At the LDA (VWN) level, intermetallic InAl5 in P2/m (lattice fixed to that of CdAl5) shows a calculated E_gap of 0.00 eV.
According to r2SCAN+rVV10, MoSTe in R3m has a calculated E_gap of 0.60 eV.
As measured, unstrained HfLaNO2 (Pnma) has a band gap of 3.35 eV. According to DFT-PBE, HfLaNO2 in Pmma (lattice fixed to that of LaTiNO2) has a calculated E_gap of 1.21 eV.
When Ga2O3 (C2/m) is measured, the band gap is 4.9 eV (direct). According to PBEsol+D3(BJ), β-gallia in C2/m has a calculated E_gap of 2.21 eV.
According to hybrid DFT (HSE06), TiSiC2 in P3m1 (+1.5% biaxial strain in the (0001) plane) has a calculated E_gap of 2.01 eV.
According to DFT (r2SCAN), Cu2ZrP2 in P-3m1 has a calculated E_gap of 0.00 eV.
According to WC, intermetallic Pt2CuAl in P4/mmm has a calculated E_gap of 0.00 eV.
According to GW (G0W0@PBE), CPb2O6 in C2 has a calculated E_gap of 0.62 eV.